DFT results

At the r2SCAN+D3(BJ) level, SnPtS2Se2 in P2/m shows a volume of 22.5 Å³ per atom.
According to DFT-r2SCAN, NbW in Pm-3m has a volume of 16.8 Å³ per atom.
At the PET-MAD-S 1.6 (machine-learned potential) level, TiTaSiGe in Pmn21 shows a volume of 16.0 Å³ per atom.
According to EAM (force field), Ni2Cu3 in I4/mmm has a volume of 11.6 Å³ per atom.
According to rev-vdW-DF2, InGaAl3B3N8 in Pm has a volume of 9.4 Å³ per atom.
At the EAM (force field) level, MoNiAl4 in I4/mmm shows a volume of 19.9 Å³ per atom.
According to DFT-PBEsol, In2NP in P3m1 has a volume of 20.1 Å³ per atom.
According to DFT-PBEsol, TiNbLi2 in P4/mmm has a volume of 14.9 Å³ per atom.
According to EAM (force field), Fe2CoNi in P4/mmm has a volume of 11.5 Å³ per atom.
At the MACE-MPA-0 (machine-learned potential) level, ScNbAl2Sb2 in Pm shows a volume of 20.0 Å³ per atom.
According to DFT-PBEsol, Ta4N4SeS3 in I4mm has a volume of 12.8 Å³ per atom.
According to DFT-PBE, Nb3CN2 in P-6m2 has a volume of 11.1 Å³ per atom.
According to DFT-PBEsol, Pt2GeSi in Pmc21 has a volume of 15.6 Å³ per atom.
At the SevenNet-l3i5 (machine-learned potential) level, K2AgVS4 in Fddd shows a volume of 27.3 Å³ per atom. Experimentally, it has a volume of 26.18 Å³/atom (diffraction).
At the DFT-PBE level, LiBeAs in P4/nmm shows a volume of 14.5 Å³ per atom. Measurements on it find a volume of 14.57 Å³/atom (diffraction).
According to PET-OMat-S (machine-learned potential), Mn2FeCo3P3 in Amm2 has a volume of 11.2 Å³ per atom.